| formula | symmetry | functional | r2SCAN gap without the coupling [eV] | measured |
|---|---|---|---|---|
| C8H11Cl2N3O4 | P-1 | r²SCAN | 3.89 | - |
| ZrAg3Y3Te8 | R-3m, #166 | r²SCAN | 0.60 | - |
| AlInCu2Te4 | I-42m, #121 | r²SCAN | 0.66 | - |
| Mg2KCs2F7 | I4/mmm, #139 | r²SCAN | 7.42 | - |
| AlHgCs2Br5 | I4mm, #107 | r²SCAN | 3.65 | - |
| LiTlTc2O8 | C2/m | r²SCAN | 3.03 | - |
| tetragonal TiSrO3 | - | r²SCAN | 2.31 | band gap = 3.25 eV (perovskite, single crystal, 8 K, time-gated photoluminescence) |
| MgAs2Te4 | R-3m, #166 | r²SCAN | 0.79 | - |